DFT results

| Compound | Symmetry | Case | Theory | Result | experiment |
|---|---|---|---|---|---|
| Sb2S3 (diantimony trisulfide) | #12 | 300 K | r²SCAN+rVV10 | lattice thermal conductivity κ_l in the b direction 3.2 W/(m·K) | Sb2S3 (Pnma): thermal conductivity = 1.3 W/(m K) (300 K) |
| MgTiO3 (magnesium titanium trioxide) | #2 | 300 K | r²SCAN | phononic part of the thermal conductivity for heat flow along the crystallographic a axis 18 W/(m·K); lattice thermal conductivity κ_l in the b direction 16 W/(m·K); lattice part of the thermal conductivity along c 10 W/(m·K) | MgTiO3 (R-3): thermal conductivity = 7.53 W/(m K) (commercial dielectric ceramic grade) |
| zircon-type cerium(IV) orthosilicate | - | 300 K | r²SCAN | phononic part of the thermal conductivity for heat flow along the crystallographic a axis 10 W/(m·K); lattice thermal conductivity κ_l in the b direction 10 W/(m·K); lattice part of the thermal conductivity along c 13 W/(m·K) | - |
| CuMgP4O12 | C2/c | at 600 K | r²SCAN | phononic part of the thermal conductivity for heat flow along the crystallographic a axis 1.4 W/(m·K); lattice thermal conductivity κ_l in the b direction 1.4 W/(m·K); lattice part of the thermal conductivity along c 1.4 W/(m·K) | - |
| MgPtSc2O6 | #148 | 600 K | r²SCAN | lattice heat conductivity 6.0 W/(m·K); phonon thermal conductivity of the isotopically pure crystal 6.0 W/(m·K); κ_L at 100 nm grain size 4.6 W/(m·K); lattice thermal diffusivity α_L 1.8 mm²/s; heat capacity at constant volume (C_v) 3.35 MJ/(m³ K); heat-capacity-weighted phonon–phonon linewidth in per cent of frequency 3.1 | - |
| ZrWO4 | #141 | 600 K | r²SCAN+U | phononic part of the thermal conductivity for heat flow along the crystallographic a axis 7.3 W/(m·K); lattice thermal conductivity κ_l in the b direction 7.3 W/(m·K); lattice part of the thermal conductivity along c 7.5 W/(m·K) | - |
| Au2TeS | #8 | 300 K | r²SCAN+rVV10 | lattice heat conductivity 5.3 W/(m·K); phonon thermal conductivity of the isotopically pure crystal 5.3 W/(m·K); κ_L at 100 nm grain size 3.7 W/(m·K); lattice thermal diffusivity α_L 3.2 mm²/s; heat capacity at constant volume (C_v) 1.63 MJ/(m³ K); heat-capacity-weighted phonon–phonon linewidth in per cent of frequency 0.88 | - |
| K3GaO3 | #12 | 300 K | r²SCAN | lattice heat conductivity 1.4 W/(m·K); phonon thermal conductivity of the isotopically pure crystal 1.5 W/(m·K); κ_L at 100 nm grain size 1.3 W/(m·K); lattice thermal diffusivity α_L 0.72 mm²/s; heat capacity at constant volume (C_v) 2.02 MJ/(m³ K); heat-capacity-weighted phonon–phonon linewidth in per cent of frequency 6.2 | - |
| IrGeP | #31 | 600 K | r²SCAN | lattice heat conductivity 13 W/(m·K); phonon thermal conductivity of the isotopically pure crystal 13 W/(m·K); κ_L at 100 nm grain size 8.2 W/(m·K); lattice thermal diffusivity α_L 5.1 mm²/s; heat capacity at constant volume (C_v) 2.52 MJ/(m³ K); heat-capacity-weighted phonon–phonon linewidth in per cent of frequency 1.1 | - |
| Nd2MoO4(SeO3)2 | #2 | 600 K | r²SCAN | lattice heat conductivity 1.5 W/(m·K); phonon thermal conductivity of the isotopically pure crystal 1.5 W/(m·K); κ_L at 100 nm grain size 1.3 W/(m·K); lattice thermal diffusivity α_L 0.57 mm²/s; heat capacity at constant volume (C_v) 2.61 MJ/(m³ K); heat-capacity-weighted phonon–phonon linewidth in per cent of frequency 4.7 | - |
| Cu2ZnSiSeS3 | #8 | 600 K | r²SCAN | lattice heat conductivity 3.0 W/(m·K); phonon thermal conductivity of the isotopically pure crystal 3.0 W/(m·K); κ_L at 100 nm grain size 1.7 W/(m·K); lattice thermal diffusivity α_L 1.4 mm²/s; heat capacity at constant volume (C_v) 2.15 MJ/(m³ K); heat-capacity-weighted phonon–phonon linewidth in per cent of frequency 5.8 | - |
| GaPSeS3 | P1 | at 600 K | r²SCAN | lattice heat conductivity 2.6 W/(m·K); phonon thermal conductivity of the isotopically pure crystal 2.6 W/(m·K); κ_L at 100 nm grain size 1.9 W/(m·K); lattice thermal diffusivity α_L 1.5 mm²/s; heat capacity at constant volume (C_v) 1.67 MJ/(m³ K); heat-capacity-weighted phonon–phonon linewidth in per cent of frequency 2.3 | - |
| Mg2C3 | C2/m | at 600 K | r²SCAN | phononic part of the thermal conductivity for heat flow along the crystallographic a axis 7.2 W/(m·K); lattice thermal conductivity κ_l in the b direction 5.9 W/(m·K); lattice part of the thermal conductivity along c 6.5 W/(m·K) | - |
| CsIn3 | #119 | 300 K | r²SCAN | lattice heat conductivity 0.54 W/(m·K); phonon thermal conductivity of the isotopically pure crystal 0.54 W/(m·K); κ_L at 100 nm grain size 0.44 W/(m·K); lattice thermal diffusivity α_L 0.48 mm²/s; heat capacity at constant volume (C_v) 1.14 MJ/(m³ K); heat-capacity-weighted phonon–phonon linewidth in per cent of frequency 4.3 | - |
| TiVF6 | #148 | 600 K | r²SCAN+U | lattice heat conductivity 3.2 W/(m·K); phonon thermal conductivity of the isotopically pure crystal 3.2 W/(m·K); κ_L at 100 nm grain size 3.0 W/(m·K); lattice thermal diffusivity α_L 1.1 mm²/s; heat capacity at constant volume (C_v) 2.84 MJ/(m³ K); heat-capacity-weighted phonon–phonon linewidth in per cent of frequency 5.2 | - |
| Al2Si2O7 | #15 | 600 K | r²SCAN | phononic part of the thermal conductivity for heat flow along the crystallographic a axis 9.4 W/(m·K); lattice thermal conductivity κ_l in the b direction 8.9 W/(m·K); lattice part of the thermal conductivity along c 10 W/(m·K) | - |